DFT results

WS2–MoS2 alloy (25% MoS2) doped with Nb to 10^20.62 cm⁻³, grown at 1000 °C, anion share 1 and a hydrogen partial pressure of 10^−4 bar, with a post-growth anneal at 675 °C; r2SCAN (remark: hydrogen from H2 or its compound with the anion, whichever gives it the lower chemical potential); log₁₀ of the valence-band hole concentration in cm⁻³: 20.62; supersaturation (μ − μ_sat): -0.00437 eV
TaC-gated AlN/GaN under −2.4% strain with a 12 ML barrier and In incorporated in channel monolayer 3; DFT (PBEsol) (remark: planes in order from the GaN); sheet carrier density n_s: 21.2 10¹²/cm²; mean energy barrier height: 2.13 eV; minimum intralayer buckling δ_min of the nitride planes: 0.60 angstrom; depth of the two-dimensional electron gas: 5.75 angstrom; energy difference between subbands: 1.18 eV
WS2:Nb ([Nb] = 10^20.38 cm⁻³, growth temperature 900 °C, anion share 0.75); r2SCAN; log₁₀ of the valence-band hole concentration in cm⁻³: 20.38; E_A − E_V: 0.110 eV; supersaturation (μ − μ_sat): -0.214 eV
cubic CdRh2S4 (space group Fd-3m, cubic); r2SCAN meta-GGA; density ρ: 5.59 g/cm³; energy above the convex hull of competing phases: -8 meV per atom; crystal binding energy relative to isolated atoms: 4.07 eV per atom
tetragonal SrLa2S2F4 (space group I4/mmm, tetragonal); PET-OMat, on slabs that it relaxed and DFT didn't; average surface energy of the equilibrium crystal shape from slabs relaxed only with a machine-learning potential: 0.52 J/m2; area fraction of the dominant facet family in the Wulff shape (slabs relaxed by MLIP only): 28 %; flatness of the Wulff polyhedron from surface slabs optimised solely by an ML potential: 1.13; Wulff shape elongation (slabs relaxed with an MLIP only): 1; Wulff shape sphericity from slabs relaxed only with a machine-learned potential: 0.95
orthorhombic Tl2BeSe2 (space group Ibam, orthorhombic); HSE06+D3; computed direct band gap: 1.41 eV; density ρ: 7.64 g/cm³; energy above the convex hull of competing phases: 83 meV per atom
trigonal SrBe2N2 (space group P-3m1, trigonal); r2SCAN meta-GGA; incompressibility: 141 GPa
tetragonal AcGaGe (space group I4_1md, tetragonal); DFT (PBEsol); atomic volume: 24.8 Å^3/atom
rhombohedral scandium aluminate (space group R-3, rhombohedral); r2SCAN meta-GGA; E_form: -3.51 eV per atom
cubic LaPd3B (space group Pm-3m, cubic); r2SCAN meta-GGA; computed electronic band gap: 0.00 eV
tetragonal lithium zinc vanadate (space group P4_122, tetragonal); r2SCAN meta-GGA; atomic volume: 10.0 Å^3/atom
GaP with 28% GaAs, doped with 10^17 cm⁻³ Be, grown at 900 °C with anion share 0; r2SCAN; log₁₀ of the valence-band hole concentration in cm⁻³: 16.98; E_A − E_V: 0.0339 eV; supersaturation (μ − μ_sat): -0.963 eV
cubic barium stannate; r2SCAN meta-GGA; density ρ: 7.16 g/cm³; energy above the convex hull of competing phases: -36 meV per atom; crystal binding energy relative to isolated atoms: 5.23 eV per atom [expt.: density = 7.24 g/cm³ (cubic, 298 K)]
rhombohedral LiMgAlF6 (space group R3, rhombohedral); r2SCAN meta-GGA; density ρ: 2.92 g/cm³; crystal binding energy relative to isolated atoms: 4.99 eV per atom
hexagonal PrPd2H2 (space group P6/mmm, hexagonal); r2SCAN meta-GGA; atomic volume: 13.7 Å^3/atom
TaMo7N12 (space group Cm), (001) surface; r2SCAN meta-GGA; surface energy γ: 2.43 J/m2
cubic PdAuCd2 (space group Fm-3m, cubic); DFT (PBE); E_form: -0.29 eV per atom
anion-pillared metal-organic framework Zn(pyz)(pyz-NH2)SiF6; r2SCAN-D4; Xe binding energy: 29.9 kJ mol⁻¹
hexagonal ThRu3Si2 (21-31) (space group P6/mmm, hexagonal); r2SCAN+rVV10; surface energy γ: 2.26 J/m2
scheelite-type barium tungstate (space group I4_1/a, tetragonal); DFT (PBEsol); computed direct band gap: 4.75 eV
SrAu (space group Pm-3m); DFT (PBE); E_form: -0.73 eV per atom
bcc niobium; r2SCAN+rVV10; net spin moment: 0.00 μB per atom
Y6WO12 (space group R-3); r2SCAN meta-GGA; atomic volume: 13.5 Å^3/atom [expt.: volume = 13.45 Å³/atom (diffraction)]
GaN: GaN with 1 O added, and 1 Ga and 1 N removed, in charge state −1, structure f344ca; PBEsol; energy difference ΔE with respect to the starting configuration: 0.90 eV